Simulation summary

compound; space group; case; method; theoretical VBM–CBM gap [eV]; experimental value
AlAsO8SbY; No. 119; -; HSE06; 3.3; -
FrYSe2; R-3m; -1.6% uniaxial strain along [11-20]; ωB97X; 7.0; -
Ag2AuF6Na3; No. 12; -; SCAN0; 4.4; -
BiSBr (bismuth sulfide bromide); No. 156; -; HSE06+D3; 2.4; BiSBr (Pnma): band gap 1.95 eV (experimental value quoted from Springer Materials)
Mo3NbS4Se2Te2; No. 156; -; optB88-vdW; 0.0; -
RuO4; C2/c; -; DD-PBE0; 5.5; -
F5SrTi; No. 15; at p = 1.5 GPa; HSE06; 3.2; -
Sr2OPo; P4/nmm; +3% shear strain between [001] and [110]; HSE06; 2.6; -
Sn2As2Te5; P-3m1; -; HSE06; 0.3; -
ClIS; No. 1; -; DD-RSH-CAM; 3.1; -
TaVCN; Imm2; -; r2SCAN; 0.0; -
ClCs3I2; No. 164; -; PBEsol; 3.9; -
ordered Cd0.2Zn0.8Se; No. 160; -2.25% isotropic strain within the (0001) plane; r²SCAN+D3(BJ); 1.4; Cd0.2Zn0.8Se (alloy, zincblende, F-43m): band gap 2.37 eV (film, 300 K, spectroscopic ellipsometry)
CsBrF2; C2/m; -; PBEsol+D3; 2.9; -
Ga2AlP2N; I-4m2; -; HSE06; 1.5; -
AlMgPb2Y; No. 156; -; HSE06; 0.0; -
Ba2Mg2S3Se; No. 25; -1% uniaxial strain parallel to [001]; PBEsol; 2.0; -
CGe5; No. 4; +3% uniaxial strain parallel to [010]; HSE06; 0.0; -
AgAl5Ti4; No. 123; keeping the Ni4AgAl5 lattice; HSE06; 0.0; -
Rb2AgRhH6; P-3m1; -4.5% biaxial strain in the (0001) plane; HSE12s; 3.5; -
CaCl3ISr; No. 160; -; HSE06; 5.4; -
F3KPb; No. 59; -; DD-r²SCANH; 7.5; -
pyrochlore scandium disilicate; No. 227; at p = 4 GPa; HSE06; 5.8; -
MgPbSn2Te4; P2/m; -; HSE06; 0.2; -
LiMgNaTe2; No. 119; -; PBEsol; 1.6; -
BaIn3Zn; No. 107; -; r2SCAN; 0.0; -
AlAuHf; No. 187; -; HSE06; 0.0; -
Ba3Hf2SnO9; P-3m1; on the lattice of Ba3Ti2SnO9; HISS+SOC; 7.0; -
In2AlNP2; I-4m2; on the lattice of In2AlNAs2; HSE06; 0.6; -
InAlPSb; Pmm2; at 0.5 GPa; TASK; 1.1; -
Mg2C; Fm-3m; +1.5% biaxial strain in the (001) plane; DD-r²SCANH; 1.6; -
BrCl3Cs2F2Se; No. 42; -; r²SCAN+D3(BJ)-ATM; 2.5; -